Calculated properties

Formula	Space group	System	Method	Remark	Result	experimental value
orthoferrite SmFeO3	Pnma	-	r2SCAN	-	unit-cell parameter a 5.624 Å; b 7.690 Å; length of lattice vector c 5.369 Å	a = 5.592, b = 7.706, c = 5.398 Å (diffraction, on the paper's own axes)
NaYbS₂	R3̄m, no. 166	-	HSE06	-	calculated VBM–CBM gap 2.2 eV	optical gap 2.7 eV (roughly, at an unstated temperature, by optical absorption)
LaVI₅O₁₆	P2₁/c, no. 14	-	LDA	-	V spin moment 0.61 μ_B	-
LiMgVO₄	Cmcm, no. 63	-	r2SCAN+D4	-	unit-cell parameter a 5.608 Å; b 8.546 Å; length of lattice vector c 6.195 Å	a = 5.628, b = 8.612, c = 6.238 Å (293 K, diffraction, on the paper's own axes)
β-HfB₂O₅	-	-	optB88-vdW	-	C33 438 GPa; C44 150 GPa; C66 130 GPa	-
D03 Fe₃Al	-	-	LDA	-	E_form -0.1 eV atom⁻¹	formation enthalpy -78 kJ/mol (assessed experimental data)
BeAl₆O₁₀	P2₁/c, no. 14	-	HSE06	-	V/N 9 Å3/atom	-
La3Si2	P4/mbm	-	PBE+D3	-	V/N 27 Å3/atom	-
orthorhombic perovskite LaGaO₃	-	-	PBE0	-	unit-cell parameter a 5.507 Å; b 7.782 Å; length of lattice vector c 5.505 Å	a = 5.492 Å (295 K, diffraction, on the paper's own axes)
Cs₂Sb	Pnma, no. 62	-	vdW-DF-cx	-	V/N 46 Å3/atom	volume 46.27 Å³/atom (diffraction)
L21 Ni₂HfAl	-	-	revPBE+D3	-	Ni spin moment 0.00 μ_B	-
ferroelectric LiNbO₃	R3c, no. 161	-	r2SCAN	-	C33 242 GPa; C44 60.0 GPa; C66 72.9 GPa	C33 245 GPa (trigonal, single crystal, 298 K), C44 60 GPa (trigonal, 298 K), C66 72.8 GPa (single crystal)
Eu₃Sb₄S₉	Pnma, no. 62	-	RPBE	it relaxed far from the starting structure	E_form -0.9 eV atom⁻¹	-
CsSc(SeO₃)₂	Pnma, no. 62	-	BLYP	it relaxed far from the starting structure	unit-cell parameter a 18.401 Å; b 5.739 Å; length of lattice vector c 7.367 Å	a = 17.48, b = 5.604, c = 6.992 Å (298 K, diffraction, on the paper's own axes)
InSb2Se4Br	C2/m	on the r2SCAN+rVV10 structure	G0W0 from r2SCAN	-	calculated VBM–CBM gap 1.7 eV	band gap 1.35 eV (UV-vis diffuse reflectance)
RbAuCl₄	C2/c, no. 15	structure relaxed with r2SCAN+rVV10	PBE0	-	calculated direct band gap 3.94 eV	-
K2NiF4-type Ba₂ZrS₄	-	-	LDA	-	E_form -2.0 eV atom⁻¹	-
CsTmZnTe3	Cmcm	on the r2SCAN+rVV10 structure	PBE0	4f levels left out	calculated direct band gap 2.75 eV	-
zinc-blende GaN	F4̄3m, no. 216	-	r2SCAN+D3	-	transverse optical phonon frequency at the Γ point 553 cm-1	zone-centre TO phonon 555 cm⁻¹ (zincblende, 298 K, Raman)
L12 ScPt₃	-	-	r2SCAN+rVV10	-	magnetic moment per atom 0.0 μ_B/atom	-
NaSb	P21/c	on the r2SCAN+rVV10 structure	G0W0 from PBE	-	calculated direct band gap 1.08 eV	band gap 0.82 eV
Cd₄As₂I₃	Pa3̄, no. 205	-	AM05	-	unit-cell parameter a 13.062 Å	a = 12.993 Å (single crystal, X-ray diffraction)
rock-salt RbF	Fm-3m	on the r2SCAN structure	CAM-B3LYP	-	calculated direct band gap 10.89 eV	band gap 10.3 eV
CuCrO2	R-3m	-	revPBE+D3	-	C33 477 GPa; C44 28.7 GPa; C66 59.8 GPa	C33 470 GPa (experimental value quoted from Aktas et al.)
EuB₆	Pm3̄m, no. 221	-	rVV10	-	polycrystalline shear modulus G 108 GPa; isotropic Young's modulus 263 GPa; Poisson's ratio (polycrystalline average) 0.220; C11 438 GPa; C12 15.9 GPa; C13 15.9 GPa	C11 415 GPa (single crystal, 200 K, ultrasonic), C12 42 GPa (single crystal, 200 K, ultrasonic)
sulvanite Cu₃NbSe₄	P4̄3m, no. 215	-	r2SCAN+D4	-	E_form -0.6 eV atom⁻¹	-
Ni₃B	Pnma, no. 62	-	RPBE	-	E_form -0.2 eV atom⁻¹	formation enthalpy -88.9 kJ/mol (orthorhombic, 298 K)
Cs₂Ag₂TiS₄	P4₂/mcm, no. 132	-	HSE06+D3	-	V/N 26 Å3/atom	volume 27.35 Å³/atom (153 K, diffraction)
columbite-type NiNb₂O₆	-	-	HSE06	-	E_form -2.5 eV atom⁻¹	-
CsCl-type TiFe	-	-	rev-vdW-DF2	-	unit-cell parameter a 2.933 Å	a = 2.976 Å
CsInCl₃	I4/m, no. 87	structure relaxed with r2SCAN+rVV10	LC-ωPBE	-	calculated VBM–CBM gap 7.1 eV	optical gap 3.0 eV (charge-ordered distorted double perovskite, 300 K, optical absorbance)
LiEuPSe4	Ama2	-	vdW-DF2	-	V/N 28 Å3/atom	-